DFT results

Compound; Space group; Case; measured; Theory; Remark; Result
cubic Ar; Pm-3n; -; Ar (fcc, Fm-3m): band gap 14.2 eV; LDA (VWN); -; computed band gap 7.95 eV
Ba2AlNbO6; Fm-3m; -; -; HSE06; without LO-TO splitting; maximum zone-center phonon frequency (no LO-TO splitting) 781 cm^-1
monoclinic ordered CdSiAs0.5P1.5; C2; -; -; GW (G0W0@HSE06); -; computed smallest direct gap 1.990 eV
tetragonal CoTi2; I4/mcm; -; -; EAM (force field); doubtful: it relaxed to a cell whose proportions differ from the given one's by over 8%; Γ-point frequency of the computational cell's topmost phonon branch 340.9 cm^-1
VZn3Cu2; P4/mmm; -; -; r2SCAN; -; average volume per atom 12.7 Å^3/atom
RbCu2VS4; Ama2; -; band gap 1.45 eV (optical measurement); r2SCAN+rVV10+SOC; -; computed band gap 1.26 eV
tetragonal La4P3Se; I4/mmm; -; -; HSE06; -; computed band gap 0.00 eV
In2Al3As3P2; Imm2; -; -; HSE06; -; computed smallest direct gap 1.912 eV
monoclinic BaO2; C2/m; -; BaO2 (I4/mmm): volume 16.33 Å³/atom (diffraction); PET-OMAD-S (machine-learned potential); -; average volume per atom 16.2 Å^3/atom
tetragonal Sr3PbS4; P4/mmm; -; -; SevenNet-l3i5 (machine-learned potential); -; "VRH shear modulus G 26.50 GPa; modulus of elasticity (Hill average) 67.53 GPa; elastic constant C11 84.06 GPa; elastic constant C12 43.47 GPa; elastic constant C13 22.53 GPa; elastic constant C33 103.5 GPa"
cubic ordered Sc3Si0.5Ge0.5C; Fm-3m; -; -; HSE03; -; average volume per atom 17.3 Å^3/atom
In6N3PAs2; P31m; at 6 GPa; -; r2SCAN; -; volumetric change -6.136 %
hexagonal SnNi3La2; P-6m2; using the La2Ni3Ge cell parameters; -; LDA; -; density of states within about 0.2 eV of the Fermi energy 0.715 states/eV per atom
orthorhombic Cu2GeSTe2; Imm2; +3% [001] uniaxial strain; -; WC; -; average volume per atom 24.0 Å^3/atom
CuGa3As2Se2; P-4m2; -; -; PBEsol; -; "elastic constant C44 45.21 GPa; Hill-averaged Poisson ratio 0.284; longitudinal sound speed in the polycrystalline material 4.594 km s⁻¹; polycrystalline transverse sound velocity 2.523 km s⁻¹; Debye temperature ΘD from the average sound velocity 298.1 K"
trigonal Ga5InP6; P3m1; -; -; GFN1-xTB (tight binding); -; average volume per atom 22.9 Å^3/atom
cubic AlIrRuTi; F-43m; -; -; PBEsol; without LO-TO splitting; maximum zone-center phonon frequency (no LO-TO splitting) 331 cm^-1
paramontroseite VO2; Pnma; +5.4% shear strain between [001] and [100]; unstrained VO2 (phase not stated): band gap 0.61 eV (semiconducting phase, from analysis of transport data, electrical measurements); HISS; doubtful; computed band gap 2.35 eV
monoclinic AlSc5N6; P2/m; -; -; rMS-RPBEl; doubtful; electron effective mass m* 0.25 mₑ
rhombohedral CoCrLa2O6; R-3; -; -; PBEsol+U; -; "directionally averaged hole effective mass (harmonic mean) 2.622 mₑ; maximum site-projected spin moment 3.069 Bohr magnetons"
tetragonal Ni2La3O6; I4/mmm; -; -; vdW-DF-cx; -; density of states within about 0.4 eV of the Fermi energy 0.422 states/eV per atom
monoclinic InTlK2Br4; P2/m; -; -; GW (G0W0@r2SCAN); -; computed band gap 4.64 eV
tetragonal RhIrNb2; P4/mmm; -; -; r2SCAN; -; E_form -0.52 eV atom⁻¹
2H graphite (C); -; under +3.6% shear between [11-20] and [0001]; -; BEEF-vdW; doubtful: it relaxed to a cell whose proportions differ from the given one's by over 8%; min. optical phonon freq. at Γ (imag. as negative) 26.61 cm^-1
tetragonal Ag2Ba2SeTeF2; P4mm; under biaxial strain of -1.5% in the (100) plane; -; PET-MAD-S 1.6 (machine-learned potential); without LO-TO splitting; maximum zone-center phonon frequency (no LO-TO splitting) 258 cm^-1
ZrOSe; P4/nmm; -; -; PET-OMAD-S (machine-learned potential); without LO-TO splitting; maximum zone-center phonon frequency (no LO-TO splitting) 529 cm^-1
CaAgBiO4; I-4; -; -; PBEsol; -; computed smallest direct gap 0.388 eV
MgTl2SiTe4; I-42m; +1.5% uniaxial strain along [100]; -; GLLB-SC; -; computed smallest direct gap 1.625 eV
Sr2Ag6AlGa3; P-6m2; -; -; SCAN+rVV10; doubtful; density of states within about 0.4 eV of the Fermi energy 0.408 states/eV per atom
orthorhombic SnHf2; Cmmm; -; -; HSEsol; -; computed band gap 0.00 eV
orthorhombic Cu2AgPS4; Pmn2_1; -; -; r2SCAN; without LO-TO splitting; maximum zone-center phonon frequency (no LO-TO splitting) 501 cm^-1
B19 PtV; Pmma; +0.8% [010] uniaxial strain; -; r2SCAN+SOC; -; "density of states within about 0.2 eV of the Fermi energy 0.963 states/eV per atom; mean magnitude of the group velocity on the Fermi surface 3.095 10⁵ m/s; strain energy 1.303 meV atom⁻¹; uniaxial stress (tension positive) 3.761 GPa"